Simulation summary

[EAM (force field)] FeCoPtNi [Pmmm], strained +1.8% in shear between [001] and [010]: strain-induced change in total energy = 1.030 meV atom⁻¹, shear stress = 1.564 GPa
[DFT-PBE] AgCuI2, sheet: calculated bandgap energy = 1.7 eV
[DFT-PBEsol] cubic BaTiO3 [Pm-3m], uniaxial strain ε = +1% along [110]: V/N = 13 Å3/atom; vs experiment: unstrained BaTiO3 (Pm-3m): volume 12.89 Å³/atom (diffraction)
[DFT-PBE] La2YAl3O9 [Cmmm]: maximum distance from Al to its first-shell neighbors = 1.907 Å
[DFT (LDA)] WN [P63/mmc]: enthalpy of formation = -0.6 eV atom⁻¹; vs experiment: WN (phase not stated): formation enthalpy -24 kJ/mol
[DFT-PBE] YTaO4 [I41md]: conduction-band effective mass = 1.03 m₀
[GFN1-xTB (tight binding)] Ga2AlP3 [Cmc21], ordering with Cmc21 symmetry, 44% of pairs unlike: V/N = 22 Å3/atom
[DFT-PBEsol] Ba3Mo2O7 [I4/mmm]: V/N = 14 Å3/atom
[DFT-PBE] fcc Ti: V/N = 17 Å3/atom; vs experiment: Ti (P63/mmc): volume 17.66 Å³/atom (diffraction)
[DFT-HSE06] Zr2SSe3, sheet, using the Sn2SSe3 cell parameters (remark: doubtful): IP = 6.2 eV
[DFT-r2SCAN] baddeleyite-type HfO2, biaxially strained by +2.4% in the (001) plane, cell otherwise fixed (remark: doubtful): strain-induced change in total energy = 21.83 meV atom⁻¹
[PET-OMAD-S (machine-learned potential)] HfTi3Si2Ge2 [Pm] (remark: without LO-TO splitting): highest-frequency Γ mode without LO–TO splitting = 391 cm-1
[DFT-r2SCAN] AlTaO4 [I-4m2], -2% biaxial strain in the (001) plane: strain-induced change in total energy = 11.82 meV atom⁻¹, average in-plane stress (tensile positive) = -7.971 GPa
[PET-MAD-S 1.6 (machine-learned potential)] cubic BaZrO3 [Pm-3m], +2.4% uniaxial strain along [111]: V/N = 15 Å3/atom; vs experiment: unstrained BaZrO3 (Pm-3m): volume 14.73 Å³/atom (diffraction)
[DFT-r2SCAN] LuAlO3 [Imma]: lattice constant a = 5.167 Å, lattice parameter b = 7.409 Å, lattice parameter c = 5.190 Å, volumetric mass density = 8.355 g/cc, mean NN distance = 1.946 Å, shortest O–X distance (X in the first shell) = 1.875 Å; vs experiment: LuAlO3 (Pnma): density 8.4 g/cm³ (298 K, Ce-activated)
[PBE0] InGa2P3 [P3m1], using the InGa2As3 cell parameters: calculated bandgap energy = 1.5 eV
[SevenNet-l3i5 (machine-learned potential)] PtLiGe2 [Pnnm]: lowest zone-center optical phonon frequency (negative if imaginary) = -80.14 cm-1
[DFT-r2SCAN] cubic PbTiO3, at a pressure of 12 GPa: lattice constant a = 3.868 Å, volumetric mass density = 8.698 g/cc, mean NN distance = 2.094 Å, shortest O–X distance (X in the first shell) = 1.934 Å, maximum distance from O to its first-shell neighbors = 1.934 Å, ΔV/V = -5.379 %; vs experiment: PbTiO3 (P4mm) at ambient pressure: density 7.78 g/cm³ (ceramic); PbTiO3 (cubic, Pm-3m) at ambient pressure: a = 3.97 Å
[DFT-PBE] Cu2ClBr [P3m1], under biaxial strain of -0.8% in the (0001) plane: calculated minimum direct band gap = 0.453 eV
[DFT-PBEsol] Hf3ZrO8 [Pmm2], under biaxial strain of -0.8% in the (100) plane (remark: doubtful): hole conductivity effective mass (directional harmonic mean) = 1.727 m₀
[rVV10] SnPtSe4 [P-3m1]: density of states within about 0.2 eV of the Fermi energy = 0.195 states/eV per atom
[PBEsol+D3(BJ)] HgC2Se2 [Pc]: calculated bandgap energy = 1.8 eV
[DFT-PBE] Ca2In2O5 [Pmm2] (remark: doubtful): hole conductivity effective mass (directional harmonic mean) = 1.473 m₀
[PET-OMat-S (machine-learned potential)] hexagonal NiSb, under biaxial strain of -0.75% in the (0001) plane: V/N = 17 Å3/atom; vs experiment: unstrained NiSb (P63/mmc): volume 17.28 Å³/atom (diffraction)
[DFT (LDA)] Sn4SSe3 [P-1] (remark: doubtful: it includes the strain energy of another functional's geometry): relative energy vs. Pm ordering = -0.920 meV atom⁻¹
[DFT-r2SCAN] 3C-SiC: ΔE relative to P3m1 = -0.19 meV atom⁻¹
[DFT-PBEsol] SrZrO3 [P4mm]: V/N = 14 Å3/atom; vs experiment: SrZrO3 (Pnma): volume 13.79 Å³/atom (diffraction)
[PBE+SOC] TiSnSe4, sheet: density of states within about 0.2 eV of the Fermi energy = 0.244 states/eV per atom
[DFT-PBEsol] CdSiBi2 [P3m1]: lattice constant a = 4.527 Å, lattice parameter c = 7.519 Å, volumetric mass density = 6.947 g/cc, mean NN distance = 2.718 Å
[DFT-PBEsol] Sb2SeTe2, sheet, strained -3% along both in-plane axes (remark: doubtful): IP = 4.6 eV
[PET-OMat-S (machine-learned potential)] MoRu [P4/mmm]: V/N = 15 Å3/atom
[rev-vdW-DF2] PbBrI [R3m], under biaxial strain of +2.4% in the (0001) plane: V/N = 40 Å3/atom